DFT results

* Nb$_{4}$Pb$_{2}$Ba$_{3}$O$_{15}$ in P3m1, no. 156: PBEsol (remark: doubtful) hole eff. mass (directional harmonic avg.) 1.979 m_0
* NiMgO$_{2}$ in Pmmm, no. 47: HSE06 (remark: doubtful) hole eff. mass (directional harmonic avg.) 1.076 m_0
* hexagonal β-CuCNS, -1.5% uniaxial deformation along [11$\bar{2}$0]: HSE06 computed E$_{gap}$ 3.45 eV [experimental value: unstrained CuCNS (P63mc): band gap 3.6 eV]
* In$_{3}$AgP$_{2}$Te$_{2}$ in P$\bar{4}$m2, no. 115: r2SCAN elastic stiffness c33 72.70 GPa, elastic stiffness c44 24.71 GPa, Poisson's ratio from the Hill-averaged bulk and shear moduli 0.325, aggregate compressional wave velocity V$_{P}$ 3.872 km s⁻¹, polycrystalline shear wave velocity 1.970 km s⁻¹, elastic Debye temperature θ$_{D}$ 212.5 K
* Al$_{5}$Cu$_{2}$NiPt$_{2}$ in Cm, no. 8: vdW-DF2 (remark: doubtful: it includes the strain energy of another functional's geometry) ΔH$_{f}$ -0.55 eV atom⁻¹
* Bi$_{2}$FeSrO$_{6}$ in R3, no. 146, uniaxial strain ∥ [0001]: +3%, transverse dimensions constant: r2SCAN magnetic moment 0.40 Bohr magnetons per atom
* Ba2Au4Zn3Ga in P-4m2: MACE-MPA-0 (machine-learned potential) lowest zone-center optical phonon frequency (negative if imaginary) 26.84 cm-1
* Al$_{4}$In$_{2}$Sb$_{3}$As$_{3}$ in P3m1, no. 156: HSEsol computed lowest direct band-gap energy E$_{dir}$ 0.271 eV
* PbCoIrMn in F$\bar{4}$3m, no. 216: HSE12s lowest zone-center optical phonon frequency (negative if imaginary) 123.9 cm-1
* Zn$_{3}$Cd$_{2}$Se$_{3}$Te$_{2}$ in Cm, no. 8: PBEsol atomic volume 26.8 Å3/atom
* famatinite-type Cu$_{3}$SbSe$_{4}$, -1% uniaxial deformation along [001]: OFR2 atomic volume 22.2 Å3/atom [experimental value: unstrained Cu3SbSe4 (I-42m): volume 22.59 Å³/atom (diffraction)]
* ZrTe$_{2}$ in R$\bar{3}$m, no. 166: r²SCAN+rVV10 atomic volume 32.2 Å3/atom
* Rh$_{2}$V in I4/mmm, no. 139: HSE06 (remark: without LO-TO splitting) highest optical phonon frequency at Γ 309 cm-1
* PbAg$_{2}$BaSi in I4mm, no. 107: PET-OMat-S (machine-learned potential) ΔH$_{f}$ -0.23 eV atom⁻¹
* Pb2SnZr3O9 in P4/mmm: r2SCAN computed E$_{gap}$ 2.54 eV
* Mg6MnO8 in Fm-3m, +0.5% uniaxial strain along [001]: PBEsol density 3.720 g cm⁻³, average nearest-neighbour interatomic distance 2.007 Å, smallest first-neighbour distance of oxygen 1.911 Å, maximum first-shell O–neighbour separation r$_{max}$ 2.109 Å, average Poisson strain -0.116 %